Simulation summary

wurtzite ZnTe (P63mc), +1% biaxial strain in the (11-20) plane / r2SCAN / lowest optical phonon frequency at Γ (imaginary shown as negative): 43.50 cm^-1
CuMgZr4 (P4/mmm) / EAM (force field) / K_0: 97 GPa
Be2Zn3Se3Te2 (R3m) / r2SCAN / calculated band-gap energy: 1.37 eV
GeKMg3P4Rb (P2) / LDA / average volume per atom: 23.9 Å³ per atom
Mo2SnTi (Ama2) / r2SCAN / average volume per atom: 16.7 Å³ per atom
AgMgPd2 (Fm-3m) / PBEsol (remark: without LO-TO splitting) / highest optical phonon frequency at Γ: 253 cm^-1
3R-AgAlO2 / r²SCAN0 / calculated band-gap energy: 3.87 eV; vs expt.: band gap 3.2 eV (3-layer polytype, powder, diffuse reflectance)
AlTlSb2 (I-42d) / LDA / heat of formation: -0.02 eV/atom
AlAs4BGaIn (Pm) / HSE06 / lowest optical phonon frequency at Γ (imaginary shown as negative): 62.42 cm^-1
AcRb2S2Te2Y (P2/m) / TM (remark: doubtful) / effective mass of electrons: 0.46 m₀
CuNiTe (F-43m) / r²SCAN+rVV10 / heat of formation: -0.09 eV/atom
InMg9Sn2 (P4/mmm) / SevenNet-0 (machine-learned potential) (remark: without LO-TO splitting) / highest optical phonon frequency at Γ: 205 cm^-1
Au3TaZn2 (P4/mmm), cell parameters taken from TaCu3Zn2 / LDA / near-Fermi-level density of states (DOS, window half-width ≈ 0.2 eV): 0.335 states/eV per atom
MoP2 (C2/m), 3 GPa / PBEsol / calculated band-gap energy: 0.00 eV; vs expt.: MoP2 (orthorhombic Cmc21) at ambient pressure: band gap 0 eV (metallic, no gap)
BaO6Pb2Sr (I-42m) / r²SCAN50 (remark: doubtful: the cell and its end members may not have kept one structure) / mixing energy relative to BaPbO3 and SrPbO3 in the I4/mcm structure: 4.753 meV atom⁻¹
Cd4Li5 (P-3m1), cell parameters taken from Li5In4 / PBEsol / phonon-limited in-plane resistivity ρ_ab at 300 K: 12.16 μΩ-cm / phonon-induced electrical resistivity in the c direction at 300 K: 19.00 μΩ-cm / λ: 0.470 / conduction-electron mean free path at 300 K: 8.811 nm